DFT results

Crystal & Symmetry & System & experimental value & Functional & Result \\
\hline
trigonal In3Ga5Se5S3 & P3m1 & +0.75% isotropic strain within the (0001) plane & - & HSE06+D3(BJ) & calculated smallest direct gap 1.464 eV; energy relative to the unstrained cell 0.989 meV/atom; mean in-plane stress, positive in tension 0.861 GPa \\
monoclinic Ag2CO3 & - & +1.5% isotropic strain within the (010) plane & - & HSE06 & calculated smallest direct gap 2.856 eV; energy relative to the unstrained cell 1.149 meV/atom; mean in-plane stress, positive in tension 0.882 GPa \\
ZnO2 & Pa-3 & -3% biaxial strain in the (001) plane & - & DD-r2SCANH & calculated smallest direct gap 5.888 eV \\
ilmenite-type ZnTiO3 & R-3 & +2.25% uniaxial strain along [0001], other dimensions held & unstrained ZnTiO3 (R-3): band gap 3.06 eV & r2SCAN+D3(BJ)-ATM & calculated smallest direct gap 3.490 eV \\
tetragonal Cs2Rb2OAt2 & I4/mmm & - & - & PBE0 & calculated smallest direct gap 2.722 eV; shear modulus (Hill average) 4.26 GPa; Young's modulus (Hill average) 11.12 GPa; elastic constant C11 19.96 GPa; elastic constant C12 6.74 GPa; elastic constant C13 4.09 GPa \\
orthorhombic LaScInN3 & Imm2 & - & - & PBE0 & calculated smallest direct gap 2.139 eV \\
tetragonal B5N4Sb & I-4 & - & - & GFN1-xTB (tight binding) & calculated smallest direct gap 4.709 eV \\
BeO & Pm-3n & - & BeO (wurtzite, P63mc): band gap 10.6 eV & GW (G0W0@HSE06) & calculated smallest direct gap 8.336 eV \\
monoclinic PdSnSeS2 & C2/m & - & - & rev-vdW-DF2 & calculated smallest direct gap 1.153 eV \\
rhombohedral WS2 & - & [11-20]–[1-100] shear strain: +1.2% & unstrained WS2 (3R, R3m): smallest direct gap 2.06 eV (77 K, A exciton transition energy, exciton binding not added) & LDA & calculated smallest direct gap 1.902 eV \\
trigonal La2H2ClI3 & P3m1 & - & - & rVV10 & calculated smallest direct gap 2.948 eV \\
monoclinic MgCu2SiSeTe3 & Cm & +0.75% isotropic strain within the (001) plane & - & HISS & calculated smallest direct gap 2.086 eV; energy relative to the unstrained cell 0.636 meV/atom; mean in-plane stress, positive in tension 0.512 GPa \\
monoclinic NaAlTe2 & C2 & - & - & r2SCAN & calculated smallest direct gap 2.886 eV \\
Mg4ZnO5 & I4/m & +1.5% biaxial strain in the (100) plane, other dimensions held & - & LDA & calculated smallest direct gap 3.840 eV \\
MgCu2SiS4 & Pmn21 & +1% biaxial strain in the (001) plane & unstrained MgCu2SiS4 (Pmn21): band gap 3.2 eV (powder, UV/Vis/NIR diffuse reflectance) & r2SCAN0 & calculated smallest direct gap 4.020 eV \\
orthorhombic SrLaAgSSe2 & Cmcm & - & - & vdW-DF-C09 & calculated smallest direct gap 2.009 eV \\